DFT results

| Compound | Symmetry | measured | Theory | Remark | Result |
|---|---|---|---|---|---|
| BaNaBO$_3$ | C2/m | - | HSE | - | calculated least direct gap 5.53 eV |
| GaSn2Cl5 | I4/mcm | - | HSE | - | calculated least direct gap 3.75 eV |
| MgTb$_2$S$_4$ | C2/m | - | r2SCAN+rVV10 | - | formation energy -2.19 eV per atom |
| Cu$_2$GdLiSb$_2$ | P-3m1 | - | r²SCAN | the magnetic order is undecided | net magnetic moment 1.17 μB per atom |
| Ru$_4$Cu$_3$NaO$_{12}$ | Im-3 | - | GGA-PBE | - | density 6.58 g/cm³; energy above competing phases 21 meV/atom; cohesive energy 4.73 eV/atom; states at Fermi level 0.74 per eV per atom |
| GdPd7B2 | C222 | - | r²SCAN | - | volume 14.8 Å³ per atom |
| K2HAsO4 | P21 | - | r²SCAN | - | density 2.80 g/cm³; energy above competing phases -12 meV/atom; cohesive energy 3.98 eV/atom |
| Cu$_2$BaSe$_2$ | I4/mmm | volume = 21.52 Å³/atom (diffraction) | r²SCAN | - | volume 21.5 Å³ per atom |
| Be$_2$LiNaK$_2$F$_8$ | P-3m1 | - | G₀W₀@r2SCAN | - | least direct gap by G0W0 from r2SCAN 12.23 eV; excess of the least direct gap over the band gap by G0W0 from r2SCAN 0.11 eV |
| Zn$_2$Ti Laves phase | - | - | r²SCAN | - | largest atomic moment 1.09 μB; magnetisation 0.36 T; size of the spin polarisation at Fermi level 5 %; lead of parallel spins over the best other order 51 meV per magnetic atom |
| RhNaRb$_2$F$_6$ | Fm-3m | density = 4.42 g/cm³ (elpasolite, powder) | r²SCAN | - | density 4.50 g/cm³; cohesive energy 3.99 eV/atom |
| UCrO$_6$ | P4$_2$/m | - | r2SCAN+U | - | volume 17.2 Å³ per atom |
| RuCoLaAs$_2$ | Cccm | - | HSE | - | calculated band gap 0.00 eV |
| Fe$_2$LiNaO$_4$ | Imma | - | r2SCAN+U | - | density 4.32 g/cm³; energy above competing phases 46 meV/atom |
| Cu$_2$LiAs$_2$ | I4/mmm | - | r2SCAN+rVV10 | - | volume 16.3 Å³ per atom |
| MnCsO$_2$ | I4$_1$/amd | - | r2SCAN+U | - | density 4.57 g/cm³; states at Fermi level 0.29 per eV per atom |